tetragonal LiH$_2$N, at 6 GPa by AM05 → electron band mass 0.58 m₀
hexagonal-diamond Ge (P63/mmc) by SCAN → volume 22.6 Å^3/atom [lab value: Ge (Fd-3m): volume 22.63 Å³/atom (diffraction)]
WO3 (Pm-3m), -3% uniaxial strain along [110], other dimensions held by GW (G0W0 from PBE) → computed minimum direct band gap 2.223 eV [lab value: unstrained WO3 (P21/c): smallest direct gap 3.5 eV (direct optical gap, photoelectrochemical)]
MnPtNi6 (P4/mmm) by DFT (LDA) → density of states within about 0.2 eV of the Fermi energy 1.716 states/eV per atom, spin polarization near E$_F$ -18.58 %, largest atomic spin magnetic moment 2.738 μ_B
ZrGe$_3$Si$_2$N$_8$ (#5) by DFT-PBEsol → electron band mass 0.35 m₀
hafnium orthosilicate (HfSiO$_4$) (#65) by SCAN → E$_{form}$ -3.25 eV/atom [lab value: HfSiO4 (hafnon (zircon structure), I41/amd): formation enthalpy -2050.6 kJ/mol (298 K, drop solution calorimetry)]
gold(I) sulfate (Au$_2$SO$_4$), 2D slab by HSE03 → computed minimum direct band gap 3.286 eV
WSSe, 2D slab, ε$_{biax}$ = -1.6% in plane by GFN1-xTB (tight binding) → computed band gap E$_g$ 2.20 eV
ordered CdSn$_{0.5}$Ge$_{0.5}$O$_3$ (#146), +2.4% equibiaxial strain in (0001) by DFT-PBE → lattice parameter along the a axis 5.517 Å, c lattice constant 14.88 Å, theoretical density 6.506 g/cm^3, average nearest-neighbor distance ⟨d$_{NN}$⟩ 2.043 Å, distance from tin to the closest atom in its first coordination shell 2.105 Å, longest Sn–neighbour distance in the first coordination sphere 2.153 Å
ZrRuC (P-62m), +2.4% biaxial strain in the (11-20) plane, other dimensions held by DFT-PBE → average nearest-neighbor distance ⟨d$_{NN}$⟩ 2.408 Å, distance from carbon to the closest atom in its first coordination shell 2.243 Å, longest C–neighbour distance in the first coordination sphere 2.582 Å
Hf$_6$AlSiC$_4$ (#187) by DFT-PBE → volume 15.0 Å^3/atom
InGaNAs (#160), -1% strain applied along the [0001] axis by SevenNet-l3i5 (machine-learned potential) → elastic strain energy 0.686 meV atom⁻¹, σ (uniaxial, tension positive) -1.146 GPa
MgPt (#166) by WC (remark: doubtful: it includes the strain energy of another functional's geometry) → total energy with respect to the P213 structure 131.2 meV atom⁻¹
BaPb3 (R-3m), +2% uniaxial strain along [0001] by DFT-PBE → density of states within about 0.4 eV of the Fermi energy 0.473 states/eV per atom
Ba$_2$PdNiF$_9$ (#4) by PBE+U → magnetic moment per atom 0.00 μB/atom
Co$_3$Fe (#12) by SevenNet-0 (machine-learned potential) → volume 11.1 Å^3/atom
LiNa2CuSe2 (P-6m2), +0.5% biaxial strain in the (0001) plane by SevenNet-l3i5 (machine-learned potential) → volume 20.4 Å^3/atom
Mg$_{14}$CuCoO$_{16}$ (#123), -3% equibiaxial strain in (001) by DFT-PBEsol → volume 8.9 Å^3/atom
YScAl$_2$O$_6$ (#44) by SevenNet-l3i5 (machine-learned potential) → E$_{form}$ -3.23 eV/atom
lanthanum lutetium oxide (LaLuO$_3$) (#12), -1% strain applied along the [100] axis by DFT-r2SCAN → lattice parameter along the a axis 13.29 Å, unit-cell parameter b 3.852 Å, c lattice constant 6.430 Å, theoretical density 8.180 g/cm^3, average nearest-neighbor distance ⟨d$_{NN}$⟩ 2.258 Å, distance from lanthanum to the closest atom in its first coordination shell 2.358 Å
α-quartz silicon dioxide (#154) by DFT-PBEsol (remark: doubtful: it includes the strain energy of another functional's geometry) → total energy with respect to the P63/mmc structure -48.33 meV atom⁻¹
V$_3$Mn$_3$Sn$_2$ (#38), +1.6% equibiaxial strain in (001) by DFT-PBEsol → magnetic moment per atom 0.37 μB/atom
ordered Sr$_{0.5}$Ba$_{0.5}$HfO$_3$ (#123), in the SrPbHf$_2$O$_6$ lattice by DFT-PBEsol → computed minimum direct band gap 3.841 eV
AgLi$_3$H$_8$N$_4$ (#82), -3% equibiaxial strain in (001) by DFT-PBEsol → elastic strain energy 3.397 meV atom⁻¹, average in-plane normal stress (+ tensile, − compressive) -1.902 GPa